{"formula": "InN (indium nitride)", "sg": "F-43m, No. 216", "measured": "InN (P63mc): volume 15.39 Å³/atom (diffraction)", "xc": "GFN1-xTB (tight binding)", "volume [Å³/atom]": 17.4}
{"formula": "WTa₅", "sg": "P2/m, No. 10", "xc": "EAM (force field)", "volume [Å³/atom]": 17.6}
{"formula": "GaAlNP", "sg": "Pmm2", "xc": "PBE", "volume [Å³/atom]": 15.7}
{"formula": "ordered In₀.₇₅Ga₀.₂₅As", "sg": "P-43m, No. 215", "xc": "PET-OMAD-S (machine-learned potential)", "volume [Å³/atom]": 26.8}
{"formula": "auricupride (AuCu₃)", "measured": "volume 13.08 Å³/atom (diffraction)", "xc": "PBEsol", "volume [Å³/atom]": 12.8}
{"formula": "SnSi₂", "sg": "C2/m, No. 12", "case": "-1% axial strain in the [001] direction", "xc": "GFN1-xTB (tight binding)", "volume [Å³/atom]": 23.6}
{"formula": "ordered InAs₀.₇₅P₀.₂₅", "sg": "P-43m, No. 215", "case": "+2.25% axial strain in the [001] direction", "xc": "CHGNet 0.3.0 (machine-learned potential)", "volume [Å³/atom]": 28.9}
{"formula": "ordered Cd₀.₂₅Zn₀.₇₅S₀.₅Se₀.₅", "sg": "P3m1, No. 156", "case": "under 2 GPa", "xc": "Stillinger-Weber (force field)", "volume [Å³/atom]": 21.8}
{"formula": "CuAl₃", "sg": "Pm-3m, No. 221", "xc": "PET-OMAD-S (machine-learned potential)", "volume [Å³/atom]": 14.7}
{"formula": "ordered Cs₀.₅K₀.₅CaAs", "sg": "Pmmm, No. 47", "xc": "PET-MAD-S 1.6 (machine-learned potential)", "volume [Å³/atom]": 38.3}
{"formula": "MoO₃ (molybdenum trioxide)", "sg": "Cmcm, No. 63", "case": "-1.2% axial strain in the [001] direction", "measured": "unstrained MoO3 (Pnma): volume 12.69 Å³/atom (diffraction)", "xc": "rev-vdW-DF2", "volume [Å³/atom]": 12.7}
{"formula": "GeSi2O6", "sg": "C222", "case": "+2% biaxial strain in the (100) plane", "xc": "PET-OMat-S (machine-learned potential)", "volume [Å³/atom]": 15.2}
{"formula": "ordered Ta₀.₂Nb₀.₈N", "sg": "Cm, No. 8", "case": "-3% axial strain in the [001] direction", "xc": "r²SCAN", "volume [Å³/atom]": 10.7}
{"formula": "TiNb₂MoN₄", "sg": "P3m1, No. 156", "case": "-0.5% isotropic strain within the (11-20) plane", "xc": "PBEsol", "volume [Å³/atom]": 10.1}
{"formula": "ordered Ge₀.₂₅Si₀.₇₅O₂", "sg": "C2, No. 5", "case": "-2.25% isotropic strain within the (001) plane", "xc": "PBE", "volume [Å³/atom]": 14.7}
{"formula": "ZrSi₅N₈", "sg": "I-4, No. 82", "case": "+0.75% isotropic strain within the (001) plane", "xc": "PET-OMAD-S (machine-learned potential)", "volume [Å³/atom]": 10.6}
{"formula": "Cd2AsCl", "sg": "R3m", "case": "+1.2% biaxial strain in the (0001) plane", "xc": "PBEsol", "volume [Å³/atom]": 29.1}
{"formula": "Cd₅HgS₅Se", "sg": "P3m1, No. 156", "case": "under 0.5 GPa", "xc": "r²SCAN", "volume [Å³/atom]": 25.8}
{"formula": "Fe₂Co₃Pd₃", "sg": "P-4m2, No. 115", "xc": "PET-OMat-S (machine-learned potential)", "volume [Å³/atom]": 13.0}
{"formula": "hexagonal antiperovskite NaBa₃N", "case": "-3% isotropic strain within the (10-10) plane", "xc": "LDA", "volume [Å³/atom]": 36.1}
{"formula": "Sc2GaAlO6", "sg": "P-6m2", "xc": "PBEsol", "volume [Å³/atom]": 10.6}
{"formula": "MgZn4O5", "sg": "Cm", "case": "+0.5% biaxial strain in the (100) plane", "xc": "rigid-ion Morse (force field)", "volume [Å³/atom]": 11.8}
{"formula": "SnSi5C6", "sg": "P3m1", "xc": "PET-OMat-S (machine-learned potential)", "volume [Å³/atom]": 11.4}
{"formula": "CuBiH4", "sg": "Cmmm", "case": "at 3 GPa", "xc": "LDA", "volume [Å³/atom]": 10.0}